First-principles data

Measurements on unstrained SrTiO3 (cubic perovskite, Pm-3m) find an electronic permittivity of 5.1 (single crystal, ellipsometry). DFT (PBEsol) predicts that cubic SrTiO3 [#221] (under biaxial strain of +4.5% in the (001) plane) has a lowest ω_opt(Γ) (< 0 if imaginary) of -278.7 cm^-1 and a direction-averaged optical dielectric constant of 6.482.
DFT (PBE) gives MnFe4Ni5 [#10] a N(E) within ~0.2 eV of EF of 0.836 states/eV per atom, a degree of spin polarisation around EF of 5.11 % and a maximum local spin moment of 2.541 Bohr magnetons.